DFT results

| crystal | space group | theory | result | observed |
|---|---|---|---|---|
| As₂Co₃Ge | #62 | r²SCAN | volume 13.0 Å³/atom | - |
| AgCd₃InSe₄Te | #8 | HSE06 | calculated band gap 1.04 eV | - |
| Ca(SCN)₂ (calcium thiocyanate) | #15 | r2SCAN+rVV10 | shear modulus 21 GPa; Young's modulus 54 GPa | - |
| Bi₂PbS₄ | #174 | r2SCAN+rVV10 | net moment 0.00 μB/atom | - |
| CaCdHf2O6 | R3 | r²SCAN | energy of formation -3.20 eV/atom | - |
| In₄SbTe₃ | #221 | r2SCAN+rVV10 | volume 29.2 Å³/atom | - |
| wurtzite beryllium selenide | #186 | the study of doping limits (r2SCAN, against HSE06's band edges) | p-type doping limit above the valence-band top -0.89 eV; n-type doping limit below the conduction-band bottom 1.14 eV | - |
| NTh₂ | #166 | r²SCAN | volume 23.6 Å³/atom | - |
| K3Na2In4I9 | I4/mmm | DD-r2SCANH with spin-orbit coupling | excess of the least direct gap over the band gap by DD-r2SCANH 0.00 eV | - |
| Ir₂Si | #62 | r²SCAN | energy of formation -0.49 eV/atom | - |
| Zn2AlSbSe2 | C222 | r²SCAN | net moment 0.00 μB/atom | - |
| AlLa₃O₆ | #36 | an estimate of Ce³⁺'s light (r2SCAN+U ΔSCF and a learned potential's force constants, scaled to measurement) | estimated energy of Ce³⁺'s 5d-4f emission 2.52 eV | - |
| ordered Ga₁.₅Al₀.₅Se₃ | #10 | r2SCAN+rVV10 | density 4.69 g/cm³; cohesive energy 3.55 eV/atom | - |
| Na₂S₄SnZr(101̄) surface | #13 | r2SCAN+rVV10 | surface energy 0.45 J/m2 | - |
| pyrite-type zinc dioxide | - | r²SCAN | bulk modulus 164 GPa | ZnO2 (Pa-3): bulk modulus 174 GPa (nanostructure, compression to 36 GPa at room temperature) |
| Ag₂₃F₄₈InKNi₇ | #2 | r2SCAN+U | Young's modulus 42 GPa | - |